Simulation summary

rev-vdW-DF2 run on BeMnAsCl (Cm) finished: net magnetic moment μ = 0.00 Bohr magnetons per atom
RPBE run on HfVN2F2 (Pm), +1.5% shear strain between [100] and [010] finished: net magnetic moment μ = 0.17 Bohr magnetons per atom
PBE+U run on Li4Mn3ZnO8 (C2/m) finished: net magnetic moment μ = 0.69 Bohr magnetons per atom
mBJ run on wolframite-type nickel tungstate, +1.5% biaxial strain in the (001) plane, other dimensions held finished: net magnetic moment μ = 0.33 Bohr magnetons per atom
GGA-PBE run on SbVSe4, two-dimensional structure, +1.6% uniaxial strain in its plane, at right angles to a shortest lattice vector finished: net magnetic moment μ = 0.12 Bohr magnetons per atom
HSEsol run on ScBi2FeO6 (R3), -1.5% uniaxial strain along [0001] (remark: not the ground state) finished: net magnetic moment μ = 0.50 Bohr magnetons per atom
GGA-PBEsol run on FeCo2Ni (P4/mmm) finished: net magnetic moment μ = 1.60 Bohr magnetons per atom
revPBE run on Sr2TiRuO6 (P4/mmm) (remark: doubtful) finished: net magnetic moment μ = 0.06 Bohr magnetons per atom
GGA-PBEsol run on La2FeAlO6 (Fm-3m), at 6 GPa (remark: doubtful: the cells may be in different spin or electronic states, so their differences needn't come from the stated change) finished: net magnetic moment μ = 0.35 Bohr magnetons per atom
GGA-PBEsol run on MoCr3O8 (P2/m), -0.8% uniaxial strain along [001] finished: net magnetic moment μ = 0.59 Bohr magnetons per atom
PBE+U run on Cr3MnP4O16 (Pm) finished: net magnetic moment μ = 0.54 Bohr magnetons per atom
GGA-PBE run on MnFePtNi (Pmmm), +6.75% shear strain between [100] and [010] finished: net magnetic moment μ = 0.00 Bohr magnetons per atom
PBE+U run on Na3Cr6O13 (C2/m) finished: net magnetic moment μ = 0.59 Bohr magnetons per atom
DFT-LDA run on HgFeAl4Se8 (F-43m) finished: net magnetic moment μ = 0.29 Bohr magnetons per atom
PBE+U run on Fe2ZrO5 (Cmcm) finished: net magnetic moment μ = 0.00 Bohr magnetons per atom
PBE+U run on Gd5Fe4Ni2In11 (Cmmm) finished: net magnetic moment μ = 1.33 Bohr magnetons per atom
GGA-PBE run on Fe2Pt3Pd3 (P4mm), -1.5% biaxial strain in the (001) plane finished: net magnetic moment μ = 1.09 Bohr magnetons per atom
DFT-LDA run on MnFe3 (P4/mmm), +2% biaxial strain in the (110) plane finished: net magnetic moment μ = 1.81 Bohr magnetons per atom
HSE run on Cs2AgCrCl6 (P-3m1), -1% uniaxial strain along [11-20] finished: net magnetic moment μ = 0.30 Bohr magnetons per atom
DFT-LDA run on VMoS4 (P-6m2), on the lattice of TaMoS4 finished: net magnetic moment μ = 0.09 Bohr magnetons per atom
SCAN run on Ni2AuPb (Fm-3m), on the lattice of Ni2AuSn finished: net magnetic moment μ = 0.00 Bohr magnetons per atom
rSCAN run on lanthanum ferrite (P3m1) finished: net magnetic moment μ = 1.00 Bohr magnetons per atom [measured: LaFeO3 (orthorhombic perovskite, Pnma): saturation moment per atom = 0.0088 μB (single crystal, in a saturating field, weak ferromagnetic moment of canted antiferromagnet)]
GGA-PBEsol run on CoAgCuAl (I-4m2), +2% biaxial strain in the (001) plane finished: net magnetic moment μ = 0.00 Bohr magnetons per atom
GGA-PBE run on NiIrCo (P3m1), +3% shear strain between [0001] and [11-20] (remark: doubtful) finished: net magnetic moment μ = 0.00 Bohr magnetons per atom
GGA-PBEsol run on Ni5Au3 (I4/mmm) finished: net magnetic moment μ = 0.32 Bohr magnetons per atom
GGA-PBEsol run on TiVO4 (Cmmm), -1% uniaxial strain along [001] finished: net magnetic moment μ = 0.17 Bohr magnetons per atom
WC run on Fe2Co2Pd3Ni (P2/m), +0.8% biaxial strain in the (001) plane finished: net magnetic moment μ = 1.42 Bohr magnetons per atom
GGA-PBEsol run on Mn2AsPS6, two-dimensional structure, +3% biaxial strain in its plane finished: net magnetic moment μ = 0.40 Bohr magnetons per atom
GGA-PBEsol run on chromium tantalate (Cmmm), -3% biaxial strain in the (001) plane finished: net magnetic moment μ = 0.50 Bohr magnetons per atom
DFT-LDA run on TiYO3 (P3m1), at 10 GPa finished: net magnetic moment μ = 0.18 Bohr magnetons per atom [measured: TiYO3 (orthorhombic GdFeO3-type perovskite, Pnma) at ambient pressure: saturation moment per atom = 0.16 μB (single crystal, magnetometry)]
revTPSS run on Co2Pt3PdNi2 (Pmm2), -3% biaxial strain in the (100) plane finished: net magnetic moment μ = 0.85 Bohr magnetons per atom
GGA-PBE run on Rb4VS4 (P-43m), -1% biaxial strain in the (110) plane finished: net magnetic moment μ = 0.11 Bohr magnetons per atom